Computed values

| Formula | Space group | System | Theory | Remark | Result | experiment |
|---|---|---|---|---|---|---|
| GeIrO3 | Pm | - | r2SCAN | the magnetic order is undecided | net moment 0.01 μB per atom | - |
| La2Pd3Pb5 | Cmc21 | (041) surface | r2SCAN | - | surface energy 0.75 J/m² | - |
| Ba2FeCrO5 | Pmc21 | - | r2SCAN+U | - | largest atomic moment 3.64 μB; magnetisation 0.00 T; lead of parallel spins over the best other order -118 meV per magnetic atom | - |
| GaTiN2 | P63/mmc | - | r2SCAN | - | net moment 0.00 μB per atom | - |
| NaPbSmO4 | P4122 | (111) facet | r2SCAN | may be polar | surface energy 0.94 J/m² | - |
| AcAgCdSb2 | P3m1 | - | HSE06 | - | calculated band gap 0.65 eV | - |
| CaCu5-type LaCo5 | P6/mmm | - | r2SCAN | - | largest atomic moment 1.87 μB; size of the spin polarisation at Fermi level 60 % | ordered moment = 1.6 μB (for Co, 293 K, time-of-flight neutron powder diffraction) |
| GeV2S7 | P1 | - | r2SCAN+rVV10 | - | volume 18.7 Å³ per atom | - |
| ScTi4P5 | R-3m | - | r2SCAN+rVV10 | - | volume 16.0 Å³ per atom | - |
| rubidium lead trichloride | Cmcm | - | r2SCAN+rVV10 | - | density 4.27 g/cm³; energy above competing phases 21 meV/atom; cohesive energy 3.37 eV/atom | - |
| Sr2MnAuTe2F3 | R-3m | - | r2SCAN+rVV10 | - | largest atomic moment 4.26 μB; magnetisation 0.00 T; lead of parallel spins over the best other order -109 meV per magnetic atom | - |
| Bi2Be3Cl12 | Amm2 | - | rev-vdW-DF2 | - | volume 27.1 Å³ per atom | - |
| Ag2ScSbO5 | P21/c | - | r2SCAN+rVV10 | - | energy of formation -1.74 eV per atom | - |
| Co5SiP2 | P-3m1 | - | r2SCAN+rVV10 | - | volume 11.2 Å³ per atom | - |
| Fe2SBr2 | Cmc21 | - | r2SCAN+rVV10 | - | largest atomic moment 3.34 μB; magnetisation 0.00 T; lead of parallel spins over the best other order -78 meV per magnetic atom | - |
| CaMgBe4P4 | P2/m | - | HSE06 | - | calculated band gap 1.46 eV | - |
| Sc2Ni3Si | P63/mmc | - | r2SCAN | - | volume 13.6 Å³ per atom | - |
| vanadium oxydifluoride | Pmma | - | r2SCAN+U+rVV10 | - | shear modulus 75 GPa; Young's modulus 191 GPa | - |
| Ga5BiP4 | I-4 | - | r2SCAN+rVV10 | - | calculated least direct gap 1.48 eV | - |
| ThHf2Fe9 | R3m | (10-17) surface | r2SCAN | - | surface energy 2.09 J/m² | - |
| 2H-vanadium diselenide | P63/mmc | - | r2SCAN+rVV10 | - | largest atomic moment 1.05 μB; magnetisation 0.00 T; lead of parallel spins over the best other order -1.8 meV per magnetic atom | - |
| CuZr2O5 | P-1 | - | r2SCAN | - | density 5.97 g/cm³; energy above competing phases 41 meV/atom; cohesive energy 6.64 eV/atom | - |
| Zr2TiN4 | Pbam | - | r2SCAN | - | net moment 0.00 μB per atom | - |
| Al3C2 | C2/c | - | r2SCAN | - | volume 12.0 Å³ per atom | - |